orthorhombic MoO9W2 [Cmmm], biaxially strained by +2% in the (001) plane; MACE-MPA-0 (machine-learned potential); volume 16 Å³ per atom
trigonal SiSn [P-3m1]; PBE; mean carrier speed at the Fermi energy 4.680 10⁵ m/s
CsCl-type HgMn, under uniaxial strain of -0.5% in the [001] direction; PBEsol; volume 17 Å³ per atom; vs observed: unstrained HgMn (Pm-3m): volume 18.38 Å³/atom (diffraction)
rhombohedral Co13Ta11V2 [R-3m]; PBE; total magnetic moment per atom 0.1 Bohr magnetons per atom
rhombohedral Ba2Hf7S16 [R-3]; PBEsol; calculated lowest direct band-gap energy E_dir 1.715 eV
monoclinic CGeSi2 [Cm], uniaxially strained by +2% along [010], zero transverse strain; r²SCAN; average DOS within approximately ±0.2 eV of the Fermi level 0.117 states/eV per atom
trigonal Cd2SSe [P3m1], biaxially strained by +0.8% in the (10-10) plane; LDA (remark: doubtful: the gap is so narrow that the bands may be inverted); mh* (harmonic average over directions) 0.164 m0
monoclinic Co7Ge7PtSi [Cm], biaxially strained by -1% in the (010) plane; r²SCAN+rVV10 (remark: doubtful); average DOS within approximately ±0.4 eV of the Fermi level 0.514 states/eV per atom
orthorhombic PtRu11 [Pmm2], uniaxially strained by +1.5% along [100], zero transverse strain; r²SCAN; average DOS within approximately ±0.4 eV of the Fermi level 0.858 states/eV per atom; energy difference ΔE with respect to the unstrained lattice 5.308 meV atom⁻¹; longitudinal stress in uniaxial tension (+) or compression (−) 8.095 GPa
PtS2Se2Zr, 2D sheet; r²SCAN (remark: doubtful); IP 5.8 eV
cubic BLaRh3 [Pm-3m], under uniaxial strain of +2.25% in the [001] direction; r²SCAN; softest optical mode frequency at q = 0 (negative if unstable) 63.22 cm⁻¹
EuVO2S [P4/mmm]; PBEsol; volume 14 Å³ per atom